Computed values

wurtzite SiGe in P63mc, at 4 GPa / AM05 (remark: without LO-TO splitting) / highest-frequency Γ mode without LO–TO splitting 429 1/cm; vs observed: Si0.5Ge0.5 (diamond-type random alloy, Fd-3m): highest zone-centre phonon = 490 cm⁻¹ (film, 300 K, Raman scattering)